First-principles data

- tetragonal TiMnSb (P4/nmm): GGA-PBEsol near-Fermi-level density of states (DOS, window half-width ≈ 0.2 eV) 0.582 states/eV per atom
- WInOBr4 (C2/m): BEEF-vdW near-Fermi-level density of states (DOS, window half-width ≈ 0.2 eV) 0.838 states/eV per atom
- hexagonal NbC (P-6m2), uniaxially strained by -1.6% along [0001]: PBEsol+SOC near-Fermi-level density of states (DOS, window half-width ≈ 0.2 eV) 0.836 states/eV per atom, average Fermi velocity 3.537 10⁵ m/s
- tetragonal Gd3Co2Zn (P4/mmm): PBEsol+U (remark: doubtful) near-Fermi-level density of states (DOS, window half-width ≈ 0.2 eV) 0.635 states/eV per atom, spin polarization near the Fermi level 7.96 %, maximum spin magnetic moment on a single atom 7.024 Bohr magnetons
- tetragonal WPd3Cu2 (P4/mmm): TASK near-Fermi-level density of states (DOS, window half-width ≈ 0.2 eV) 0.501 states/eV per atom
- FeAl (Pm-3m), -0.8% biaxial strain in the (111) plane: GGA-PBEsol near-Fermi-level density of states (DOS, window half-width ≈ 0.2 eV) 1.084 states/eV per atom, average Fermi velocity 3.215 10⁵ m/s, spin polarization near the Fermi level -71.04 %, maximum spin magnetic moment on a single atom 0.701 Bohr magnetons, strain energy Es 2.004 meV/atom, mean in-plane stress σ∥ (positive = tensile) -3.611 GPa [measured: unstrained FeAl (Pm-3m): ordered moment 0 μB (for Fe)]
- Ir4HgTl3 (P4/mmm): DFT-LDA (remark: doubtful) near-Fermi-level density of states (DOS, window half-width ≈ 0.2 eV) 0.564 states/eV per atom
- rhombohedral Fe2IrB3 (R32): HSE near-Fermi-level density of states (DOS, window half-width ≈ 0.2 eV) 0.318 states/eV per atom, Hill-averaged shear modulus GH 158.0 GPa, isotropic Young's modulus in the Voigt–Reuss–Hill (VRH) scheme 408.8 GPa, elastic constant C11 458.3 GPa, elastic constant C12 281.3 GPa, elastic constant C13 193.3 GPa
- hexagonal CaAg2 (P6/mmm): HSE near-Fermi-level density of states (DOS, window half-width ≈ 0.2 eV) 0.312 states/eV per atom, average Fermi velocity 9.529 10⁵ m/s
- Ni5S (C2/m): WC near-Fermi-level density of states (DOS, window half-width ≈ 0.2 eV) 1.225 states/eV per atom
- rhombohedral YCuAl4Ge2 (R-3m): HSE near-Fermi-level density of states (DOS, window half-width ≈ 0.2 eV) 0.141 states/eV per atom
- orthorhombic TiB (Pnma): AM05 near-Fermi-level density of states (DOS, window half-width ≈ 0.2 eV) 0.507 states/eV per atom